PBE predicts that MnBi (No. 194) (spins antiparallel between neighbouring (10-10) planes) has a mean atomic volume of 22.6 Å³ per atom. In the lab, MnBi (P63/mmc) shows a volume of 24.50 Å³/atom (diffraction).

SCAN gives LaYO3 (No. 156) ([0001] axis strained uniaxially by +0.75%) a mean atomic volume of 15.0 Å³ per atom.

PET-MAD-S 1.6 (machine-learned potential) gives Rb2SnClI5 (I4mm) (at 2 GPa) a mean atomic volume of 37.0 Å³ per atom.

SCAN predicts that In2PAs (P-4m2) has a mean atomic volume of 26.9 Å³ per atom.

r2SCAN gives NaNi4Sb12 (No. 204) a mean atomic volume of 23.2 Å³ per atom.

PBE predicts that SrIBr (No. 129) (pressure: 1.5 GPa) has a mean atomic volume of 37.1 Å³ per atom.

PET-OMAD-S (machine-learned potential) gives Mg5Hg3S4Se4 (No. 160) ((0001) biaxial strain, ε = -3%) a mean atomic volume of 24.5 Å³ per atom.

MACE-MPA-0 (machine-learned potential) predicts that V2ZrSi2 (No. 139) has a mean atomic volume of 15.2 Å³ per atom.

CHGNet 0.3.0 (machine-learned potential) gives MoCrSi2 (No. 4) ((100) biaxial strain, ε = +0.8%) a mean atomic volume of 13.5 Å³ per atom.

MACE-MPA-0 (machine-learned potential) gives BaCaF4 (R-3m) (+0.75% biaxial strain in the (11-20) plane) a mean atomic volume of 17.5 Å³ per atom.

GFN1-xTB (tight binding) predicts that ordered In0.5Ga0.5P (No. 156) ((0001) biaxial strain, ε = -1.6%) has a mean atomic volume of 23.6 Å³ per atom.

LDA predicts that CdHgAsI (No. 160) ((0001) biaxial strain, ε = -1%) has a mean atomic volume of 31.2 Å³ per atom.

PBE+D3(BJ) gives B4N3Sb (No. 25) a mean atomic volume of 13.5 Å³ per atom.

MACE-MPA-0 (machine-learned potential) predicts that Cu4SnP10 (No. 160) has a mean atomic volume of 18.2 Å³ per atom.

LDA gives Ga4Sb3Bi (No. 25) a mean atomic volume of 28.5 Å³ per atom.

PBEsol predicts that FeB-type HfSi ([100] axis strained uniaxially by -2%) has a mean atomic volume of 16.5 Å³ per atom. Experiment gives unstrained HfSi (Pnma) a volume of 16.97 Å³/atom (diffraction).

PBEsol gives Pt8GeSi7 (Cm) a mean atomic volume of 15.2 Å³ per atom.

PBE+D3(BJ) predicts that ScNbN2I2 (P-6m2) has a mean atomic volume of 19.4 Å³ per atom.

SevenNet-l3i5 (machine-learned potential) predicts that cristobalite-type GeO2 (No. 92) has a mean atomic volume of 15.8 Å³ per atom. Experiment gives GeO2 (P42/mnm) a volume of 9.23 Å³/atom (diffraction).

MACE-MPA-0 (machine-learned potential) gives CdS (No. 186) ([0001] axis strained uniaxially by +0.75%) a mean atomic volume of 26.4 Å³ per atom. When unstrained CdS (F-43m) is measured, the volume is 24.81 Å³/atom (diffraction).

PET-MAD-S 1.6 (machine-learned potential) predicts that tausonite (SrTiO3) (pressure: 8 GPa) has a mean atomic volume of 11.4 Å³ per atom. In experiments on SrTiO3 (Pm-3m) at ambient pressure, the volume is 11.91 Å³/atom (diffraction).

WC gives Bi2InGaO6 (No. 187) (pressure: 1.5 GPa) a mean atomic volume of 14.5 Å³ per atom.

PBE predicts that CrNi3 (R-3m) has a mean atomic volume of 11.0 Å³ per atom.

PET-OMat-S (machine-learned potential) gives Li2PbHfSe4 (No. 25) a mean atomic volume of 24.4 Å³ per atom.

r2SCAN+D3(BJ) predicts that In3GaO6 (R3) (+1.2% biaxial strain in the (0001) plane) has a mean atomic volume of 11.9 Å³ per atom.

PBEsol predicts that PtCu3Al8 (No. 21) ((001) biaxial strain, ε = -0.75%) has a mean atomic volume of 14.8 Å³ per atom.

PET-OMat-S (machine-learned potential) predicts that Fe5CoB6 (No. 38) ((100) biaxial strain, ε = +3.6%) has a mean atomic volume of 8.3 Å³ per atom.

r2SCAN predicts that Cs2HfI6 (No. 225) has a mean atomic volume of 45.7 Å³ per atom. In experiments on it, the volume is 43.46 Å³/atom (diffraction).

r2SCAN predicts that MgSnN2 (No. 156) has a mean atomic volume of 14.0 Å³ per atom.

r2SCAN predicts that Al4NPAs2 (No. 8) ((001) biaxial strain, ε = -3%) has a mean atomic volume of 17.9 Å³ per atom.

PBE gives clinopyroxene MgGeO3 (No. 15) ([001] axis strained uniaxially by +1.5%) a mean atomic volume of 11.4 Å³ per atom. In experiments on unstrained MgGeO3 (C2/c), the volume is 10.88 Å³/atom (293 K, diffraction).

PBEsol gives Y4AgHg2Cd (No. 166) a mean atomic volume of 24.3 Å³ per atom.